Calculated properties

Within PBEsol, Ca4AuO5 (space group I4/m) is found to have an atomic volume of 13.4 Å^3/atom.
Within PET-OMAD-S (machine-learned potential), Cu2BeSiS4 (space group Aem2) is found to have an atomic volume of 16.3 Å^3/atom.
Within r2SCAN, SnCuPd2 (space group P4/mmm) is found to have an atomic volume of 15.4 Å^3/atom.
Au6Si2O7 (space group P2/c) was studied in r2SCAN, where its atomic volume equals 14.2 Å^3/atom.
Al2Cr3MoC2 (space group P3m1) (+1% biaxial strain in the (10-10) plane) was studied in HSEsol, where its atomic volume equals 11.2 Å^3/atom.
HfTiZrS3Se3 (space group R3) was studied in SevenNet-l3i5+D3(BJ) (machine-learned potential), where its atomic volume equals 21.9 Å^3/atom.
Au2Rh2Pb4CN (space group I4/mmm) was studied in HSE06, where its atomic volume equals 20.8 Å^3/atom.
Within LDA, Mg2CdZr (space group P4/mmm) is found to have an atomic volume of 20.0 Å^3/atom.
C40 NbSi2 (space group P6_222) was studied in PBEsol, where its atomic volume equals 14.4 Å^3/atom. As measured, NbSi2 (P6222) has a volume of 14.60 Å³/atom (diffraction).
Co3Ir3W2 (space group P-6m2) was studied in PET-OMat-S (machine-learned potential), where its atomic volume equals 13.4 Å^3/atom.
Within HSE06, SnBe2GePAs3 (space group P1) (at 1 GPa) is found to have an atomic volume of 20.0 Å^3/atom.
Within rev-vdW-DF2, InCuTe2 (space group Pm) is found to have an atomic volume of 28.2 Å^3/atom. In experiments on InCuTe2 (I-42d), the volume is 29.33 Å³/atom (diffraction).